Computed values

DFT (PBEsol) run on columbium (Nb) in Fd-3m, #227 finished: bulk modulus = 182 GPa; vs measured: Nb (Im-3m): bulk modulus = 170.7 GPa (298 K, ultrasonic pulse superposition)
r2SCAN meta-GGA run on Co4SiGe in Pmn2_1, #31 finished: bulk modulus = 217 GPa
MACE-MPA-0 (machine-learned potential) run on SrCaFeH6 in F-43m, #216 finished: bulk modulus = 56 GPa
MACE-MPA-0 (machine-learned potential) run on TaMn2AlB4 in Pmmm, #47 finished: bulk modulus = 221 GPa
PET-MAD-S 1.6 (machine-learned potential) run on TaNb2MoC4 in P-1, #2, P-1 atomic arrangement finished: bulk modulus = 261 GPa
DFT-LDA run on cadmium(II) selenide (CdSe) in P6_3/mmc, #194, starting model isostructural with NiAs finished: bulk modulus = 79 GPa; vs measured: CdSe (P63mc): bulk modulus = 53 GPa
MACE-MPA-0 (machine-learned potential) run on Ta2Mo3C2N3 in P3m1 finished: bulk modulus = 345 GPa
PET-MAD-S 1.6 (machine-learned potential) run on AgS in C2/c, #15 finished: bulk modulus = 43 GPa
DFT (PBEsol) run on Cs2BaZn2S4 in C2/m, #12 finished: bulk modulus = 21 GPa
SevenNet-l3i5 (machine-learned potential) run on Ir5Ni4 in I4/mmm, #139 finished: bulk modulus = 248 GPa
MACE-MPA-0 (machine-learned potential) run on Cs2MgH4 in I4/mmm finished: bulk modulus = 21 GPa
PET-OMat-S (machine-learned potential) run on Ta4CoFe3 in P4/mmm, #123 finished: bulk modulus = 208 GPa
DFT (PBEsol) run on MoFe2Ni5 in I4/mmm (remark: doubtful) finished: bulk modulus = 229 GPa
DFT (PBEsol) run on Ta4RhFe3 in P4/mmm, #123 finished: bulk modulus = 240 GPa
DFT (PBEsol) run on AuAlGeSe4 in I-4, #82 finished: bulk modulus = 40 GPa
N12 run on KAl6 in Pm-3m finished: bulk modulus = 33 GPa
DFT (PBEsol) run on Ag2AlF5 in Immm finished: bulk modulus = 76 GPa
MACE-MPA-0 (machine-learned potential) run on ScSbGa2O6 in R3 finished: bulk modulus = 111 GPa
MACE-MPA-0 (machine-learned potential) run on Mg2Ru3O8 in C2/m, #12 (remark: doubtful: the cell is unstable against strain in DFT) finished: bulk modulus = 108 GPa
MACE-MPA-0 (machine-learned potential) run on SrSnZr2O6 in R3, #146 finished: bulk modulus = 63 GPa
CHGNet 0.3.0 (machine-learned potential) run on MgCo2F6 in P-31m, #162 (remark: doubtful: it relaxed to a cell whose proportions differ from the given one's by over 8%) finished: bulk modulus = 60 GPa
r2SCAN meta-GGA run on SrCaNI in P-3m1, #164 finished: bulk modulus = 50 GPa
DFT (PBEsol) run on AsP in C2/m finished: bulk modulus = 60 GPa
PET-OMAD-S (machine-learned potential) run on V7Cu in Im-3m, #229 finished: bulk modulus = 170 GPa
MACE-MPA-0 (machine-learned potential) run on CoAuCuIn3 in P-3m1, #164 finished: bulk modulus = 74 GPa
rev-vdW-DF2 run on In6Te2Se3S in P3m1, #156 finished: bulk modulus = 25 GPa
PET-OMAD-S (machine-learned potential) run on SrAuPb2Ge in I4mm, #107 finished: bulk modulus = 50 GPa
PET-OMat-S (machine-learned potential) run on Cu8GaGe2 in Immm, #71 finished: bulk modulus = 114 GPa
DFT (PBEsol) run on LaCN2F in Cmcm, #63 finished: bulk modulus = 106 GPa
SevenNet-l3i5 (machine-learned potential) run on In3P2As in Immm, #71 finished: bulk modulus = 69 GPa
DFT (PBEsol) run on La4AsSe7 in P-4m2, #115 finished: bulk modulus = 76 GPa
DFT (PBEsol) run on NaSrSbCl6 in P312, #149 finished: bulk modulus = 18 GPa